Computed values

Compound  Symmetry  System  Theory  Remark  Result  experiment
Ag1 Br1 Ga2 S3  Cm, #8  same cell size and shape as AgGa2S3I  r2SCAN  -  elastic Debye temperature 227.7 K  -
I6 Os1 Tl1  R-3m, #166  -  r2SCAN  -  density of states within about 0.4 eV of the Fermi level 0.558 states/eV per atom; largest spin moment on one atom 0.832 μB  -
Co1 Fe2 Si1  Fm-3m, #225  -  PBEsol  -  density of states within about 0.2 eV of the Fermi level 1.168 states/eV per atom; mean Fermi velocity 2.077 10⁵ m/s; spin polarisation near the Fermi level -66.49 %; elastic constant C11 278.7 GPa; elastic constant C12 232.4 GPa; elastic constant C44 130.5 GPa  -
La1 Ru1 Sn1  P4/nmm, #129  -  PBEsol  -  elastic constant C33 110.4 GPa; elastic constant C44 10.23 GPa; Poisson's ratio (Hill average) 0.336  -
V2InGe  P4/mmm  -  RPA@PBEsol  doubtful: it includes the strain energy of another functional's geometry  energy of formation 0.03 eV/atom  -
Ir2 Nb1 Ru1  P4/mmm, #123  -  PBEsol  -  density of states within about 0.2 eV of the Fermi level 0.661 states/eV per atom; mean Fermi velocity 5.274 10⁵ m/s; Poisson's ratio (Hill average) 0.258; longitudinal speed of sound in a polycrystal 5.967 km/s; transverse speed of sound in a polycrystal 3.410 km/s; elastic Debye temperature 462.7 K  -
Al4 As1 N1 P2  Pm, #6  -  r2SCANh  -  calculated band gap 0.59 eV  -
Cr1 Fe5 Pd2  I4/mmm, #139  -  rVV10  doubtful  energy of formation 0.08 eV/atom  -
Be3 S1 Te3 Zn1  Ima2, #46  -  LDA  doubtful: it includes the strain energy of another functional's geometry  energy of formation -0.48 eV/atom  -
Ba2FeNbO6  P4/mmm  started as Cm  HSEsol  -  largest spin moment on one atom 4.226 μB  -
chalcopyrite CuAlSe2  I-42d, #122  +3% equibiaxial strain in (100), other strain components zero  HSE06  -  mean distance to the nearest neighbour 2.453 Å; shortest distance from Al to its first shell of neighbours 2.436 Å; longest distance from Al to its first shell of neighbours 2.438 Å  -
C1 Ge5 Si4  Imm2, #44  (001)-plane biaxial strain: +3%  optPBE-vdW  -  density of states within about 0.2 eV of the Fermi level 0.058 states/eV per atom  -
BaSrSc4O8  P-31m  -  PBEsol  -  elastic constant C33 113.8 GPa; elastic constant C44 34.45 GPa; Poisson's ratio (Hill average) 0.435  -
In6 Sr1 Zn4  P-6m2, #187  -  HSE06  doubtful  density of states within about 0.4 eV of the Fermi level 0.368 states/eV per atom  -
S5 Se1 W3  P3m1, #156  -  r2SCAN+D3(BJ)  -  density 7.949 g/cm³; mean distance to the nearest neighbour 2.420 Å; lattice constant a 3.192 Å; lattice constant c 18.73 Å; mean distance from the W site to its 6 nearest neighbours 2.426 Å  -
Hf1 Hg3 Mn2  P4/mmm, #123  -  MACE-MPA-0 (machine-learned potential)  -  elastic Debye temperature 189.5 K  -
Al1 As3 Ga4 N2  Imm2, #44  -  HSE06  -  calculated band gap 1.06 eV  -
Au2 Cu3 O6 Y1  C2/m, #12  -  r2SCAN-L  -  calculated band gap 0.57 eV  -
Ge1 I2 La2  R-3m, #166  P = 4 GPa  rev-vdW-DF2  -  change in volume -10.47 %  -
Cr7 V1  I4/mmm, #139  -  PBEsol  -  energy of formation -0.04 eV/atom  -
Ag4 Ru5  I4/mmm, #139  -  LDA  -  density of states within about 0.2 eV of the Fermi level 0.901 states/eV per atom  -
CuZnHgBSe4  I-4  +0.5% uniaxial strain along [100]  PBEsol  -  calculated band gap 0.27 eV  -
Co4 Ni2 Pd5 Pt1  P1, #1  P1 configuration, 25% heteroatomic pairs  PET-OMat-S (machine-learned potential)  -  energy of formation 0.03 eV/atom  -
Mo3S4  R-3  -  BEEF-vdW  -  volume 19.6 Å³/atom  volume 18.99 Å³/atom (diffraction)
ordered HfGe0.5Si0.5O4  I-4, #82  (001)-plane biaxial strain: +1.5%  r2SCAN  -  calculated smallest direct gap 5.095 eV  -
La2 O6 Pb1 Sr1  R-3, #148  same cell size and shape as CaLa2PbO6  LDA  -  calculated smallest direct gap 3.397 eV  -
LaCo2  Fd-3m  no spin  vdW-DF-C09  doubtful: it includes the strain energy of another functional's geometry  energy relative to the ferromagnetic start -0.01 meV per Co atom  -
Cu2 O2 Sr1  I4_1/amd, #141  (100)-plane biaxial strain: -1.5%  r2SCAN  -  hole mass (harmonic mean over directions) 0.765 m_e; energy relative to the unstrained cell 4.145 meV/atom; mean in-plane stress, positive in tension -2.901 GPa  -
Ba2MgAgAl4  C2/m  -0.8% uniaxial strain along [010]  PET-OMat-S (machine-learned potential)  -  volume 28.6 Å³/atom  -
Cd1 Pb3 Se4  Amm2, #38  P = 1 GPa  GW (G₀W₀@HSE06)  -  median energy of the optical transitions 3.394 eV  -
Mo1 Si4 Ti3  Pm, #6  (001)-plane biaxial strain: -1.5%  r2SCAN  -  lattice constant a 4.881 Å; lattice constant b 3.597 Å; lattice constant c 6.508 Å; density 5.114 g/cm³; mean distance to the nearest neighbour 2.438 Å; shortest distance from Ti to its first shell of neighbours 2.505 Å  -
Hg1 O6 Ta2  P4_2/mnm, #136  (001)-plane biaxial strain: -3%  HSE06  -  lattice constant a 4.748 Å; lattice constant c 9.862 Å; density 9.836 g/cm³; mean distance to the nearest neighbour 1.980 Å; shortest distance from Ta to its first shell of neighbours 1.931 Å; longest distance from Ta to its first shell of neighbours 2.032 Å  -